{"compound": "Ni3Si", "space_group": "Pm-3m", "method": "vdW-DF3-opt2", "bulk modulus [GPa]": 223}
{"compound": "monoclinic zirconium dioxide", "space_group": "#14", "method": "r²SCAN0", "bulk modulus [GPa]": 202, "experiment": "bulk modulus = 210 GPa (ZrO2 type, 7-coordinated)"}
{"compound": "LaRu4Sb12", "space_group": "Im-3", "method": "PBE0", "bulk modulus [GPa]": 112, "experiment": "bulk modulus = 98 GPa (filled skutterudite)"}
{"compound": "iron oxychloride", "space_group": "#59", "method": "PBEsol, Reuss's bound, as under hydrostatic pressure", "bulk modulus [GPa]": 7, "experiment": "bulk modulus = 45 GPa (FeOCl type, 6 K, XRD equation of state)"}
{"compound": "tetragonal tungsten disilicide", "space_group": "#139", "method": "OFR2", "bulk modulus [GPa]": 232, "experiment": "bulk modulus = 222 GPa"}
{"compound": "lithium azide", "space_group": "#12", "method": "rev-vdW-DF2", "bulk modulus [GPa]": 38, "experiment": "bulk modulus = 19.1 GPa (equation of state)"}
{"compound": "gadolinium hexaboride", "space_group": "#221", "method": "vdW-DF2", "bulk modulus [GPa]": 161, "experiment": "bulk modulus = 190 GPa (single crystal, 298 K, X-ray compression)"}
{"compound": "Na₃Li(SO₄)₂·6H₂O", "space_group": "#161", "method": "rVV10", "bulk modulus [GPa]": 36}
{"compound": "antifluorite magnesium germanide", "method": "HSEsol", "bulk modulus [GPa]": 56, "experiment": "bulk modulus = 54.6 GPa (single crystal, from measured single-crystal elastic constants)"}
{"compound": "cubic lutetia", "method": "DFT (LDA)", "bulk modulus [GPa]": 174, "experiment": "bulk modulus = 139 GPa (293 K)"}
{"compound": "intermetallic Ce₇Ni₃", "space_group": "#186", "method": "BLYP", "bulk modulus [GPa]": 33, "experiment": "bulk modulus = 24.6 GPa (at room temperature, by x-ray diffraction under pressure, on a powder)"}
{"compound": "sodium nitrite", "space_group": "#44", "method": "r²SCANh", "bulk modulus [GPa]": 31, "experiment": "bulk modulus = 21.9 GPa (single crystal, diamond-anvil single-crystal XRD)"}
{"compound": "Re2P", "space_group": "Pnma", "method": "vdW-DF3-opt2", "bulk modulus [GPa]": 308, "experiment": "bulk modulus = 304 GPa (powder)"}
{"compound": "B2 TiCo", "space_group": "Pm-3m", "method": "revPBE+D3", "bulk modulus [GPa]": 183, "experiment": "bulk modulus = 154 GPa"}
{"compound": "orthorhombic gadolinium orthoferrite", "method": "B3LYP", "bulk modulus [GPa]": 180, "experiment": "bulk modulus = 182.9 GPa (orthorhombic perovskite, single crystal, high-pressure single-crystal X-ray diffraction)"}
{"compound": "zinc blende indium arsenide", "method": "AM05", "bulk modulus [GPa]": 53, "experiment": "bulk modulus = 61 GPa"}